Calculated properties

GeSi2N4 [#11], neutral silicon vacancy (site 1 of 2), simulation box of 28 atoms; HSE06+D3(BJ); calculated largest gap near EF: 2.606 eV; calculated energy separation between the highest filled and lowest empty states: 0.000 eV; largest atomic spin magnetic moment: 0.785 μ_B
GeSi3 [Pmc21], Sb substituting for Ge, 1 in 8; r²SCAN; calculated largest gap near EF: 0.276 eV; calculated energy separation between the highest filled and lowest empty states: 0.000 eV
molybdenum disulfide, neutral sulfur-on-molybdenum antisite in a sheet, with -2.4% equibiaxial in-plane strain applied to a 36-atom cell; GFN1-xTB (tight binding); calculated largest gap near EF: 0.880 eV; calculated energy separation between the highest filled and lowest empty states: 0.454 eV
scandium indium nitride (Sc2InN3) [#71], neutral nitrogen vacancy (site 1 of 2), biaxial ε∥ = +2.4% in (001) ({110} in cubic indices), 30 atoms/cell; GGA-PBEsol; calculated largest gap near EF: 0.887 eV; calculated energy separation between the highest filled and lowest empty states: 0.000 eV
magnesium zinc oxide (MgZnO2) [#166]; PBEsol+D3(BJ); calculated largest gap near EF: 2.231 eV; calculated energy separation between the highest filled and lowest empty states: 2.231 eV; vs experimental value: MgZnO2 (alloy, P63mc): band gap 4.5 eV (film)
HgZnCd4Mg2Te8 [#44]; GGA-PBE; calculated largest gap near EF: 0.614 eV; calculated energy separation between the highest filled and lowest empty states: 0.614 eV
lithium chloride [#156]; HSE06@PBE; calculated largest gap near EF: 7.181 eV; calculated energy separation between the highest filled and lowest empty states: 7.181 eV; vs experimental value: LiCl (phase not stated): band gap 9.4 eV (minimum gap)
β-germanium nitride, neutral nitrogen vacancy (site 2 of 2), simulation box of 28 atoms; DFT-LDA; calculated largest gap near EF: 1.307 eV; calculated energy separation between the highest filled and lowest empty states: 0.000 eV
strontium orthotitanate [#71], neutral oxygen vacancy (site 3 of 3), 35-atom supercell at -0.75% (100) epitaxial strain; PBE0 (remark: doubtful: the moment doesn't fit the electron count, so bands are partly filled on this k-mesh); calculated largest gap near EF: 2.722 eV; calculated energy separation between the highest filled and lowest empty states: 0.000 eV; total magnetic moment per cell: 1.5 μ_B; largest atomic spin magnetic moment: 0.119 μ_B; vs experimental value: undoped Sr2TiO4 (I4/mmm): band gap 3.52 eV (powder, 295 K, diffuse reflectance)
In3P2As [#156]; HSE; calculated largest gap near EF: 1.044 eV; calculated energy separation between the highest filled and lowest empty states: 1.044 eV
magnesium zinc telluride (MgZn4Te5) [#8], neutral zinc vacancy (site 3 of 4), simulation box of 30 atoms; r2SCAN+D3(BJ) (remark: doubtful); calculated largest gap near EF: 1.685 eV
CuAu-ordered GaAlN2 [P-4m2], neutral N vacancy, 32-atom cell; GGA-PBEsol; calculated largest gap near EF: 2.342 eV; calculated energy separation between the highest filled and lowest empty states: 0.000 eV